Task: estimate the HISS result for A15 Mo3Si (space group Pm-3n).
Answer: computed energy band gap 0.00 eV
When it is measured, the band gap is 0 eV (a metal, no gap).

Q: What does optB86b-vdW give for Ge2C (space group I-4m2)?
A: The DOS within ~0.2 eV of E_F is 0.053 states/eV per atom.

Q: What does SevenNet-l3i5 (machine-learned potential) give for Sr2HfSe4 (space group I4/mmm)?
A: The mean atomic volume is 29.9 A^3/atom.

Task: estimate the optB88-vdW result for cubic CaTiO3 (space group Pm-3m).
Answer: mean atomic volume 11.6 A^3/atom
Experiment gives CaTiO3 (Pnma) a volume of 11.18 Å³/atom (298 K, diffraction).

Task: estimate the HSE06+D3(BJ) result for SAt (space group P-1) (lattice parameters set to SeAt values).
Answer: computed energy band gap 1.31 eV

Task: estimate the PBEsol result for Al7P4As3 (space group R3m).
Answer: bulk elastic modulus 80 GPa

Q: What does PET-OMat-S (machine-learned potential) give for Cu2CdSnSeSTe2 (space group Cm)?
A: The bulk elastic modulus is 49 GPa.

Q: What does LDA give for Mg2Zn3O5 (space group I-4m2) (-1% equibiaxial strain in (001))?
A: The computed energy band gap is 1.54 eV.
Experiment gives Zn0.6Mg0.4O (alloy, wurtzite, P63mc) an optical gap of 4.35 eV (film, 298 K, direct-gap plot, excitonic edge, barrier layer, optical transmittance).

Task: estimate the HSE06 result for HfAu4 (space group I4/m).
Answer: lowest q = 0 optical phonon frequency ν_opt (minus sign if imaginary) 75.85 cm^-1

Task: estimate the rMS-RPBEl result for CaZnIn (space group I4/mmm).
Answer: mean atomic volume 25.9 A^3/atom

Q: What does r²SCAN give for W2RuCu (space group Cmmm)?
A: The electron-phonon coupling strength λ is 0.477 and the electronic mean free path ℓ at 300 K is 7.147 nm.

Task: estimate the HSE12s result for V2MoN3 (space group R32) (lattice parameters set to Ta2MoN3 values) (remark: without LO-TO splitting).
Answer: highest Γ-point phonon frequency 513 cm^-1

Q: What does HSE12 give for ScWV4 (space group F-43m)?
A: The computed energy band gap is 0.00 eV.

Task: estimate the r²SCAN result for PbAl2SnO6 (space group Amm2).
Answer: crystallographic density D_x 6.995 g cm⁻³, avg. NN distance r_NN 1.911 angstrom, a-axis length 3.410 angstrom, lattice parameter b 7.416 angstrom and average distance between Al and its 5 nearest neighbours 1.859 angstrom

Q: What does LDA give for PbCd3SSe3 (space group Pmm2)?
A: The heat of formation is -0.45 eV/atom.

Q: What does rigid-ion Morse (force field) give for BaSr2Zn3O6 (space group C2)?
A: The mean atomic volume is 15.9 A^3/atom.